- K3NaTe2O8 (P-3m1, trigonal): MACE-MPA-0 (machine-learned potential) bulk modulus 28 GPa
- D0a TaNi3: SevenNet-l3i5 (machine-learned potential) average volume per atom 12 A^3/atom; vs expt.: volume = 12.34 Å³/atom (diffraction)
- Mo3VS8 (Pmm2), Re substituting for Mo (site 1 of 3), 1 in 6: vdW-DF-C09 (remark: doubtful: it includes the strain energy of another functional's geometry) substitution energy E_sub 1.3 eV
- Hf4CN (Cmmm, orthorhombic): PBEsol bulk modulus 201 GPa
- AgAl (P3m1, trigonal), Li_Ag defect (site 1 of 4), sublattice concentration 1/16: PBEsol unit-cell parameter a 2.869 Å, unit cell dimension c 18.28 Å, average bond length at the dopant site (12 nearest neighbors) 2.864 Å, relative change in mean atomic volume -0.419 %
- (11-20)-oriented WC-type NbN surface, 8.9-Å-thick slab: PBE mean nearest-neighbour distance 2.155 Å, film thickness (nucleus to nucleus) 7.201 Å, closest atom–atom distance 2.053 Å
- (001)-oriented Ru2Sb2TeS surface (P2_1, monoclinic), 12.0-Å-thick slab: PET-MAD-S 1.6 (machine-learned potential) surface energy 1.6 J/m^2
- InGaSbAs (R3m), Cd substituting for In, 1 in 7: LDA (remark: doubtful) substitution energy E_sub 0.4 eV
- Ge3SSeTe (P3m1), sheet, 1 layer: HSE03 calculated VBM–CBM gap 0.4 eV
- (11-20)-oriented Zn5S3Se2 surface (R3m, rhombohedral), 3.9-Å-thick slab: PBEsol CBM depth below vacuum 3.2 eV
- PbBi2TiO6 (R3, rhombohedral), neutral V_Bi defect (site 2 of 2), supercell of 30 atoms: PBEsol average displacement of first-nearest-neighbor atoms away from the defect site 0.282 Å, maximum change in position of a host atom 0.461 Å
- (010)-oriented GeSiO4 surface (Cmmm, orthorhombic), 12.4-Å-thick slab: HSEsol CBM depth below vacuum 5.3 eV
- (100)-oriented anatase HfO2 surface, 6.0-Å-thick slab: PBE CBM depth below vacuum 2.3 eV; vs expt.: HfO2 (phase not stated): electron affinity = 2.5 eV
- CsPbBr2Cl (P4/mmm, tetragonal): PBEsol hole effective mass (harmonic mean over directions) 0.148 m₀, VRH shear modulus G 9.13 GPa, E_VRH 24.14 GPa, maximum zone-centre phonon frequency ω_max of the modelled cell 125.0 cm^-1, Voigt-Reuss-Hill Poisson ratio ν_VRH 0.322, longitudinal acoustic velocity (polycrystalline average) 2.762 km/s
- AgGaSeTe (P3m1), (11-20) surface, 3.8 Å film: PBE (remark: doubtful: the cells may differ in a second way, such as a distortion that only some of them made, so their differences needn't come from the stated change) ionisation energy 5.7 eV
- Sr2LaRuO6 (R-3, rhombohedral), Sc_La defect, sublattice concentration 1/4: r2SCAN0 (remark: not the ground state; doubtful) calculated largest eigenvalue gap in the neighborhood of the Fermi level 3.124 eV, calculated energy separation between the highest filled and lowest empty states 3.124 eV, net spin magnetisation per cell 0.000 Bohr magnetons, maximum local spin moment 2.209 Bohr magnetons
- FeSeS (Pmn21), (100) surface, 8.6 Å film: MACE-MPA-0 (machine-learned potential) surface energy 0.9 J/m^2
- Mg2ZnCd3O6 (Cm, monoclinic): SevenNet-l3i5 (machine-learned potential) VRH shear modulus G 27.96 GPa, E_VRH 76.96 GPa, maximum zone-centre phonon frequency ω_max of the modelled cell 557.9 cm^-1, energy relative to the composition-weighted average of MgZn2O3 and MgCd2O3 in their P3m1 forms 9.512 meV/atom, Voigt-Reuss-Hill Poisson ratio ν_VRH 0.376, longitudinal acoustic velocity (polycrystalline average) 5.220 km/s
- Sc3In2N5 (C2/m, monoclinic): PBE calculated VBM–CBM gap 1.4 eV
- rock-salt InN (Fm-3m), neutral C interstitial, 32-atom cell: PBE (remark: doubtful) mean density of states in a window of roughly ±0.4 eV centred on EF 0.130 states/eV per atom
- CsRbClI (P4mm, tetragonal), neutral V_Cl defect, vs. pure elements, 32 atoms/cell: PET-OMat-S (machine-learned potential) energy of formation 3.8 eV
- (11-20)-oriented CaZn2As2 surface (P-3m1, trigonal), 4.2-Å-thick slab: PBE ionisation energy 4.6 eV
- Sb6SeTe8 (Cm, monoclinic): PBE+D3(BJ) formation energy per atom -0.1 eV/atom
- (110)-oriented zincblende SiGe surface, 9.9 Å thick hydrogen-passivated film: WC ionisation energy 4.5 eV